Calculated properties

We ran HSE06@PBE on tantala (Pmm2, orthorhombic) and found that its calculated VBM–CBM gap is 3.79 eV. In the lab, Ta2O5 (phase not stated) shows a band gap of 4.2 eV (300 K). We ran DFT (PBEsol) on Ta2Nb3TiC6 (Pm, monoclinic) and found that its volume per atom is 10.8 A^3/atom. When Zr5C3Si2 (R-3m, rhombohedral) is calculated with DFT-LDA, the enthalpy of formation is -0.88 eV/atom. We ran DFT (PBE) on MnP-type nickel germanide ((001) in-plane biaxial strain of +1.5%) and found that its volume per atom is 13.9 A^3/atom. In the lab, unstrained NiGe (Pnma) shows a volume of 13.40 Å³/atom (diffraction).